Simulation summary

Crystal	Symmetry	System	experimental value	Theory	Remark	Result
bcc niobium	-	-	volume 18.56 Å³/atom (diffraction)	LDA	-	average volume per atom 17.0 Å^3/atom
NbO4Ti	P-4m2	-	-	RPBE	-	total magnetic moment per atom 0.16 μB per atom
C15 NaPt2	-	-	volume 17.45 Å³/atom (diffraction)	vdW-DF-cx	-	average volume per atom 17.7 Å^3/atom
Mg2STe	P3m1	+1% equibiaxial strain in (11-20)	-	PBE0@PBE	-	computed VBM–CBM gap 2.92 eV
wurtzite CuCl	P63mc	-	volume 21.25 Å³/atom (diffraction)	GGA-PBEsol	-	average volume per atom 18.5 Å^3/atom
ClCsIK	R3m	-	-	r²SCAN	-	computed VBM–CBM gap 4.36 eV
orthorhombic iron disulfide	-	-2% equibiaxial strain in (001)	FeS2 (Pnnm): a = 4.445, b = 5.425, c = 3.386 Å (diffraction, on the paper's own axes); unstrained FeS2 (marcasite, Pnnm): density 4.89 g/cm³	GGA-PBE	-	unit-cell parameter a 4.348 Å; lattice parameter b 5.302 Å; lattice parameter c 3.425 Å; crystallographic density Dx 5.045 g/cc; avg. NN distance rNN 2.188 Å; smallest first-neighbour distance of sulfur 2.188 Å
β-AgLi	Pm-3m	uniaxial strain ε = +1% along [110]	-	PET-OMat-S (machine-learned potential)	-	lowest zone-centre optic mode frequency (negative when imaginary) 303.1 cm^-1
Si3Sn2	Cm	-	-	GFN1-xTB (tight binding)	-	average volume per atom 25.8 Å^3/atom
In3PAsSb	Cm	-	-	PET-OMat-S (machine-learned potential)	-	lowest zone-centre optic mode frequency (negative when imaginary) 46.52 cm^-1
cubic cesium calcium bromide	-	-	melting point 1094 K (congruent, differential thermal analysis)	r²SCAN	-	melting temperature 941.0 K
BiO6Sn2Ta	Pmm2	-	-	rVV10	without LO-TO splitting	highest phonon wavenumber at q = 0 (without LO–TO splitting) 812 cm^-1